First-principles data

r²SCAN+rVV10 gives SbAsSe$_{3}$ (space group P2$_{1}$/c) a volume of 27.6 Å³ per atom.

r²SCAN gives CsKMg2F6 (space group Fm-3m) a volume of 13.7 Å³ per atom.

r²SCAN+rVV10 predicts that NaAlS$_{2}$ (space group I$\bar{4}$2d) has a volume of 22.1 Å³ per atom.

PBE gives gamma-TiAl (space group P4/mmm) a volume of 16.2 Å³ per atom.

r²SCAN gives Ti$_{5}$Sn$_{3}$C$_{3}$ (space group R3m) a volume of 15.0 Å³ per atom.

r²SCAN predicts that LaCuAs$_{2}$ (space group P4/nmm) has a volume of 20.9 Å³ per atom.

r²SCAN gives K$_{26}$Si$_{6}$O$_{25}$ (space group P3) a volume of 19.0 Å³ per atom.

r²SCAN+U predicts that BaFe4O7 (space group P312) has a volume of 13.3 Å³ per atom. Experiment gives BaFe4O7 (P63/m) a volume of 13.27 Å³/atom (diffraction).

r²SCAN gives NbAsSeS (space group R$\bar{3}$m) a volume of 23.4 Å³ per atom.

r²SCAN+rVV10 predicts that BiCuO$_{2}$ (space group C2/c) has a volume of 17.0 Å³ per atom.

r²SCAN predicts that Cs2Cu7Se6 (space group C222) has a volume of 22.5 Å³ per atom.

r²SCAN+rVV10 gives NaHf$_{3}$Pd$_{5}$ (space group P4/nmm) a volume of 18.6 Å³ per atom.

r²SCAN gives IrPtSi (space group Pnma) a volume of 14.1 Å³ per atom.

r²SCAN+rVV10 predicts that KAgCa$_{2}$Cl$_{6}$ (space group Pmmn) has a volume of 25.1 Å³ per atom.

r²SCAN gives Nd$_{6}$Cu$_{16}$Al$_{7}$ (space group Fm$\bar{3}$m) a volume of 16.8 Å³ per atom.

r²SCAN gives BaIr3B2 (space group P6/mmm) a volume of 14.3 Å³ per atom.